Simulation summary

formula & symmetry & experimental value & method & remark & volume [Å³ per atom] \\
\hline
Cu$_2$ZnSnSeTe$_3$ & Cm, monoclinic & - & PBEsol & - & 27 \\
Ca$_2$Rh$_2$SiGeN$_2$ & P2$_1$/m, monoclinic & - & HSE03 & - & 16 \\
ordered Sn$_{0.5}$Si$_{0.5}$C$_3$ & I$\bar{4}$, tetragonal & - & r²SCAN & - & 9 \\
Na$_3$YCl$_6$ & R$\bar{3}$, rhombohedral & Na3YCl6 (P21/c): volume = 25.23 Å³/atom (293 K, diffraction) & r²SCAN & - & 26 \\
CuBiO$_2$ & C2/m, monoclinic & - & PBEsol & - & 17 \\
ScGaO$_3$ & C2/c, monoclinic & - & PBEsol & - & 12 \\
Ta$_5$Mo$_4$Ni & P4/mmm, tetragonal & - & r2SCAN+rVV10 & - & 16 \\
LaNiAs2 & P4/nmm & - & r²SCAN & - & 20 \\
Ba$_3$Cu$_2$O$_6$ & I4/mmm, tetragonal & - & MACE-MPA-0 (machine-learned potential) & - & 16 \\
MgZnSn$_2$Te$_4$ & Fmm2, orthorhombic & - & PBEsol & - & 37 \\
PdCu$_6$ & P4/mmm, tetragonal & - & EAM (force field) & doubtful: it relaxed to a cell whose proportions differ from the given one's by over 8% & 13 \\
Ti3SnO8 & Immm & - & r²SCAN & - & 11 \\
Zr2Te3Se & Cm & - & r²SCAN & - & 26 \\
Sc6Te4S & C2/m & - & r²SCAN & - & 25 \\
Ni3Co2Pt & Pm & - & PET-OMat-S (machine-learned potential) & - & 12 \\
In$_5$Sn & R32, rhombohedral & - & r²SCAN & doubtful: it relaxed to a cell whose proportions differ from the given one's by over 8% & 27 \\
PtCoNiCu3 & Cm & - & MACE-MPA-0 (machine-learned potential) & - & 12 \\
Sr$_2$SiGeS$_6$ & Fm$\bar{3}$m, cubic & - & mBEEF & - & 21 \\
Cs$_2$UO$_4$ & I4/mmm, tetragonal & - & MACE-MPA-0 (machine-learned potential) & - & 22 \\
Ta$_4$Cr & I4/m, tetragonal & - & r²SCAN & - & 17 \\
Co$_2$Ni$_2$Ru$_3$ & Cm, monoclinic & - & r²SCAN & doubtful & 12 \\
Li3AlGa2S6 & Cm & - & PBEsol & - & 18 \\
Ti$_5$RhSb$_2$ & I4/mcm, tetragonal & volume = 18.26 Å³/atom (diffraction) & r²SCAN & - & 18 \\
Ag$_5$Cu$_3$ & R$\bar{3}$m, rhombohedral & - & PBEsol & - & 15 \\